Simulation summary

## B20 NiSi (space group P213)
r2SCAN results
density of states within about 0.2 eV of the Fermi level: 0.312 states/eV per atom

## La2TiRuO6 (space group P4/mmm), at 8 GPa
SCAN results
density of states within about 0.2 eV of the Fermi level: 0.247 states/eV per atom

## TaNbN2 (space group C2/m), -1.5% biaxial strain in the (001) plane
rSCAN results
density of states within about 0.2 eV of the Fermi level: 0.160 states/eV per atom

## CoPd₃Si₄ (space group Pm)
optB88-vdW results
density of states within about 0.2 eV of the Fermi level: 0.284 states/eV per atom

## β-FeB, (001)-plane biaxial strain: -2.25%, cell clamped out of plane
PBE results
density of states within about 0.2 eV of the Fermi level: 0.762 states/eV per atom
spin polarisation near the Fermi level: -74.86 %
largest spin moment on one atom: 1.194 μB
mean in-plane stress, positive in tension: -16.49 GPa
experimental value: unstrained FeB (Pnma): ordered moment = 1.1 μB (for Fe, 4 K, magnetisation)

## TiVO4 (space group I-4m2), -1% uniaxial strain along [001]
PBE results
density of states within about 0.2 eV of the Fermi level: 0.541 states/eV per atom
spin polarisation near the Fermi level: 94.47 %
largest spin moment on one atom: 0.788 μB
energy relative to the unstrained cell: 0.316 meV/atom
uniaxial stress, positive in tension: -0.965 GPa

## IrPt₂NiSi₄ (space group Pm), under biaxial strain of -1.5% in the (100) plane
PBEsol results
density of states within about 0.2 eV of the Fermi level: 0.243 states/eV per atom
energy relative to the unstrained cell: 6.723 meV/atom
mean in-plane stress, positive in tension: -4.970 GPa

## TaVN₂ (space group P6̄m2), at the lattice parameters of TaNbN₂
PBEsol results
remark: doubtful
density of states within about 0.2 eV of the Fermi level: 0.088 states/eV per atom

## Ni₂Ge (space group P6₃/mmc)
revPBE results
density of states within about 0.2 eV of the Fermi level: 0.633 states/eV per atom

## TcN (space group P6₃/mmc), under biaxial strain of +2.4% in the (0001) plane
PW91 results
density of states within about 0.2 eV of the Fermi level: 0.711 states/eV per atom
mean Fermi velocity: 5.143 10⁵ m/s

## NiMo (space group P4/mmm)
PBE results
density of states within about 0.2 eV of the Fermi level: 1.094 states/eV per atom
mean Fermi velocity: 3.824 10⁵ m/s
Drude plasma energy (mean over directions): 6.729 eV
Drude plasma energy (in the basal plane): 7.173 eV
Drude plasma energy (along c): 5.738 eV
resistivity times mean free path, ρλ (mean over directions): 5.540 10⁻¹⁶ Ω m²

## Co3Ni4Cu3 (space group P3m1)
AM05 results
density of states within about 0.2 eV of the Fermi level: 0.964 states/eV per atom
spin polarisation near the Fermi level: -57.72 %
largest spin moment on one atom: 1.724 μB

## CrSe (space group P6₃/mmc)
PBEsol results
remark: not the ground state
density of states within about 0.2 eV of the Fermi level: 0.729 states/eV per atom
mean Fermi velocity: 3.341 10⁵ m/s
spin polarisation near the Fermi level: 43.42 %
largest spin moment on one atom: 3.073 μB
experimental value: ordered moment = 2.9 μB (powder, for Cr, in the basal plane, neutron diffraction)

## Fe₂OSe (space group R3̄m)
revPBE results
remark: not the ground state
density of states within about 0.2 eV of the Fermi level: 0.789 states/eV per atom
mean Fermi velocity: 2.069 10⁵ m/s
spin polarisation near the Fermi level: -49.57 %
largest spin moment on one atom: 3.376 μB

## Ti₄NbN₅ (space group R3̄m), [0001] axis strained uniaxially by +0.8%
r2SCAN results
density of states within about 0.2 eV of the Fermi level: 0.426 states/eV per atom
energy relative to the unstrained cell: 0.622 meV/atom
uniaxial stress, positive in tension: 2.908 GPa

## MgPb (space group P4/mmm), under biaxial strain of +1.2% in the (001) plane
PBE+D3(BJ) results
density of states within about 0.2 eV of the Fermi level: 0.445 states/eV per atom
mean Fermi velocity: 12.31 10⁵ m/s
mean in-plane stress, positive in tension: 0.659 GPa